| crystal | symmetry | system | functional | remark | result | experimental value |
|---|---|---|---|---|---|---|
| Ti2Ta2Se7Te | Pm | -3% biaxial strain in the (001) plane, other dimensions held | rev-vdW-DF2 | - | calculated band gap 0.00 eV | - |
| SrCoF₆ | R-3m, rhombohedral | - | HSE06 | doubtful: the cell isn't fully relaxed | net magnetic moment 0.38 μB/atom | - |
| CO₂ | P4₂/mnm, tetragonal | at 3 GPa | LDA | without LO-TO splitting | highest zone-center phonon frequency 2373 cm-1 | CO2 (alpha-CO2 (cubic), Pa-3): highest zone-centre phonon 2344 cm⁻¹ (film, 65 K, infrared transmission spectroscopy) |
| Mn₂CoSn | F-43m, cubic | at 10 GPa | r2SCAN | - | lattice constant a 6.066 Å; density 8.556 g/cm³; mean distance to the nearest neighbour 2.627 Å; shortest distance from Sn to its first shell of neighbours 2.627 Å; longest distance from Sn to its first shell of neighbours 2.627 Å; change in volume -6.689 % | Mn2CoSn (F-43m) at ambient pressure: a = 6.059 Å (polycrystal, powder XRD) |
| SnAu | Pm-3m, cubic | - | PET-OMat-S (machine-learned potential) | - | shear modulus (Hill average) 2.98 GPa; Young's modulus (Hill average) 8.82 GPa; energy relative to the P63/mmc structure 131.8 meV/atom; Poisson's ratio (Hill average) 0.480; longitudinal speed of sound in a polycrystal 2.562 km/s; transverse speed of sound in a polycrystal 0.505 km/s | SnAu (P63/mmc): Young's modulus 87 GPa (nanoindentation); SnAu (hexagonal, P63/mmc): Poisson's ratio 0.3 (resonance) |
| V₂AgO₆ | P-1, triclinic | - | r2SCAN | doubtful: it includes the strain energy of another functional's geometry | formation energy -2.01 eV/atom | - |
| Ru₃Pt₂Ag | Cm, monoclinic | -0.5% biaxial strain in the (001) plane | MS0 | - | calculated band gap 0.00 eV | - |
| IrRuZnGa | F-43m | -1% biaxial strain in the (110) plane | r2SCAN | - | volume 13.4 Å³/atom | - |
| Pd₅Ni₄ | Immm, orthorhombic | spins alternating (100) planes | r2SCAN | - | volume 13.3 Å³/atom | - |
| TaMn₄Al₃ | P4/mmm, tetragonal | - | PBEsol | doubtful: the cell is unstable against strain in DFT | bulk modulus 181 GPa | - |
| TiZr₂C₂ | Immm, orthorhombic | +3% biaxial strain in the (001) plane | HSE12 | - | density of states within about 0.2 eV of the Fermi level 0.363 states/eV per atom; energy relative to the unstrained cell 33.39 meV/atom; mean in-plane stress, positive in tension 11.88 GPa | - |
| C₁₄H₂₄N₂NiO₁₅P₄ | C2/c, monoclinic | - | rVV10 | - | lattice constant a 18.84 Å; lattice constant b 17.62 Å; lattice constant c 7.242 Å; density 1.894 g/cm³; mean distance to the nearest neighbour 1.182 Å; β of the conventional cell 110.3 ° | - |
| NaCaLuH₆ | P-6, hexagonal | +0.8% biaxial strain in the (11-20) plane | PBEsol | - | calculated smallest direct gap 3.470 eV | - |
| LaMnAl₆ | P4/mmm, tetragonal | no spin | HSE06 | - | density of states within about 0.4 eV of the Fermi level 0.408 states/eV per atom | - |
| GeBi2Te4 | R-3m | -1% biaxial strain in the (10-10) plane | TASK | - | mean electron effective mass 0.17 m_e | - |
| Nb₂NiAl₃ | P6₃/mmc, hexagonal | -1.2% biaxial strain in the (10-10) plane | HSE06 | - | calculated band gap 0.00 eV | - |
| Cu₂CdSiSe₂Te₂ | Fmm2, orthorhombic | - | r²SCAN+D3(BJ) | doubtful: it includes the strain energy of another functional's geometry | formation energy -0.31 eV/atom | - |
| Sc₆MgZnN₂ | R32, rhombohedral | - | PET-OMat-S (machine-learned potential) | doubtful | lowest optical phonon at the zone centre (negative if imaginary) 20.49 cm⁻¹ | - |
| Ta₄CrW₃N₄ | I4mm, tetragonal | +3% biaxial strain in the (001) plane, other dimensions held | MACE-MPA-0 (machine-learned potential) | - | energy relative to the unstrained cell 44.14 meV/atom; mean in-plane stress, positive in tension 17.96 GPa | - |
| PtS | Fm-3m, cubic | - | r2SCAN | - | density of states within about 0.2 eV of the Fermi level 0.453 states/eV per atom; mean Fermi velocity 11.12 10⁵ m/s; energy relative to the P42/mmc structure 497.5 meV/atom | - |
| NaCu2VS4 | P-42m | -1.2% uniaxial strain along [110] | HSE06 | - | lattice constant a 5.424 Å; lattice constant c 6.873 Å; density 2.704 g/cm³; mean distance to the nearest neighbour 2.279 Å; shortest distance from S to its first shell of neighbours 2.167 Å; longest distance from S to its first shell of neighbours 2.306 Å | - |
| BeMn₃Te₄ | P-4m2, tetragonal | - | r2SCAN | not the ground state | density 4.773 g/cm³; mean distance to the nearest neighbour 2.661 Å; lattice constant a 4.324 Å; lattice constant c 12.73 Å; mean distance from the Mn site to its 4 nearest neighbours 2.739 Å | - |
| ZrTi₂SnS₈ | P3m1, trigonal | - | r²SCAN+rVV10 | - | volume 21.4 Å³/atom | - |
| W2MoS2Se4 | P3m1 | - | rev-vdW-DF2 | - | volume 20.2 Å³/atom | - |
| BaSrCuAsO | P-1, triclinic | - | PBEsol | - | volume 22.2 Å³/atom | - |
| In₂CN₂O₂ | P6₃/mmc, hexagonal | - | PBEsol | - | bulk modulus 141 GPa | - |
| Sr2HfSnSe6 | P4mm | - | PBEsol | - | formation energy -1.08 eV/atom | - |
| Zr₈In₄GaSn₃ | I4/mmm, tetragonal | - | PBEsol | doubtful | density of states within about 0.4 eV of the Fermi level 0.605 states/eV per atom | - |
| Ba₂Au₆AlTl₅ | Pm, monoclinic | - | PET-MAD-S 1.6 (machine-learned potential) | - | volume 25.7 Å³/atom | - |
| Mg₃HgN₂O | P4/mmm, tetragonal | - | CHGNet 0.3.0 (machine-learned potential) | - | bulk modulus 81 GPa | - |
| PdCuSn₆ | R-3, rhombohedral | - | PBEsol | - | bulk modulus 69 GPa | - |
| Mg₂HgCdTe₄ | P3m1, trigonal | - | mBEEF | - | formation energy -0.71 eV/atom | - |